Calculated properties

Compound  Space group  Case  Functional  Remark  Result  measured
trigonal WSi3C4  P3m1  -  DFT (LDA)  doubtful: it includes the strain energy of another functional's geometry  formation energy -0.01 eV per atom  -
rhombohedral ScSbSe2Te  R3m  -  GW (G0W0 from PBE)  -  theoretical smallest direct gap 0.807 eV  -
tetragonal MnO2  P42nm  -1.5% (001) biaxial strain  DFT-r2SCAN  -  volume 9.0 Å³ per atom  unstrained MnO2 (P42/mnm): volume = 9.24 Å³/atom (diffraction)
SnSiS2Se2  -  two-dimensional crystal  DFT-PBEsol  -  formation energy -0.38 eV per atom  -
CdI2-type SnSe2  -  -1% (0001) biaxial strain  r2SCAN+rVV10  -  energy relative to the unstrained cell 2.375 meV/atom; mean in-plane stress, positive in tension -1.379 GPa  -
trigonal Co2Pd2SiGe  P3m1  -  PET-OMat-S (machine-learned potential)  doubtful: it relaxed to a cell whose proportions differ from the given one's by over 8%  volume 13.6 Å³ per atom  -
monoclinic GeSi5N8  Pm  ε_[010] = +3%, uniaxial  DFT-PBE  doubtful  energy relative to the unstrained cell 13.36 meV/atom  -
orthorhombic ZrFeH2  Cmcm  -  MACE-MPA-0 (machine-learned potential)  -  elastic Debye temperature 442.5 K  -
monoclinic Hf2GeSi3  C2  -  DFT-PBEsol  -  volume 16.2 Å³ per atom  -
CdMg6Se2Te5  R3m  -  MACE-MPA-0 (machine-learned potential)  -  volume 32.5 Å³ per atom  -
rhombohedral PbZnSe2  R-3m  -1.2% (0001) biaxial strain  DFT-PBEsol  doubtful  density of states within about 0.2 eV of the Fermi level 0.061 states/eV per atom  -
tetragonal Mg4GeSiO8  I-4  -  DFT-PBEsol  -  mean electron effective mass 0.38 electron masses  -